Calculations on alpha-Sr2VO4 (-1.5% biaxial strain in the (100) plane, other dimensions held) with OFR2 yield an electronic density of states near the Fermi level (within about 0.2 eV) of 0.305 states/eV per atom, a spin polarization ratio near the Fermi energy of 84.25 % and a largest atomic spin magnetic moment of 0.820 μB.
Calculations on VSi (vanadium silicide) (Fm-3m) with OFR2 yield an enthalpy of formation of 0.03 eV atom⁻¹.
Calculations on Ca4ZnCu5Al2 intermetallic (Amm2) with DFT-HSE06 yield a theoretical band gap of 0.00 eV.
Calculations on SnFeH (tin iron hydride) (Pmma) with DFT-PBEsol yield a B0 of 120 GPa.
With DFT-r2SCAN, we obtain for RhBiTe (rhodium bismuth telluride) (P2_13) (at 3 GPa) (remark: doubtful: the gap is so narrow that the bands may be inverted) a directional harmonic mean hole mass ⟨1/mh*⟩⁻¹ of 0.242 m_e.
Measurements on unstrained Cu2ZnGeS4 (wurtz-stannite, Pmn21) find a density of 4.346 g/cm³ (300 K, X-ray). With DFT-r2SCAN, we obtain for Cu2ZnGeS4 (Ama2) (-1.5% biaxial strain in the (100) plane) an a of 7.845 Å, a b-axis lattice constant of 7.364 Å, a unit-cell parameter c of 10.31 Å, a crystal density of 4.387 g/cc, an avg. NN distance rNN of 2.253 Å and a shortest S–X distance (X in the first shell) of 2.223 Å.
With DFT-HSE06, we obtain for In5GaAlN7 (indium gallium aluminum nitride) (R3m) a theoretical band gap of 1.66 eV.
With mBEEF, we obtain for AgPt7 intermetallic (R-3m) (at 7.5 GPa) an electronic density of states near the Fermi level (within about 0.2 eV) of 1.453 states/eV per atom.
Calculations on Sr2Pt2SiGe5 (Amm2) with DFT-PBEsol yield an enthalpy of formation of -0.68 eV atom⁻¹.
With DFT (LDA), we obtain for Cd7Al (Fm-3m) a theoretical band gap of 0.00 eV.
Measurements on Ba2MgB2O6 (R-3m) find a volume of 12.38 Å³/atom (diffraction). With DFT-PBEsol, we obtain for Ba2MgB2O6 (R-3m) a volume per atom of 12.3 Å^3/atom.
In the lab, Tb2O2S (P-3m1) shows a formation enthalpy of -1763 kJ/mol, or -3.654 eV/atom (powder, average of compiled experimental values). With DFT-PBEsol, we obtain for Tb2O2S (I4/mmm) an enthalpy of formation of -3.07 eV atom⁻¹.
With DFT-PBEsol, we obtain for Sn2Pb2SeTe3 (Cmmm) a volume per atom of 31.1 Å^3/atom.
With rVV10, we obtain for Bi4As2S3 (P-3m1) a theoretical smallest valence-to-conduction band gap at the same k-point of 0.538 eV.
With SG4, we obtain for CoAuCuSn3 (P-3m1) an electronic density of states near the Fermi level (within about 0.4 eV) of 0.524 states/eV per atom.
With SevenNet-0 (machine-learned potential), we obtain for NbVN2 (niobium vanadium nitride) (Pmm2) (+0.5% uniaxial strain along [010]) a volume per atom of 10.2 Å^3/atom.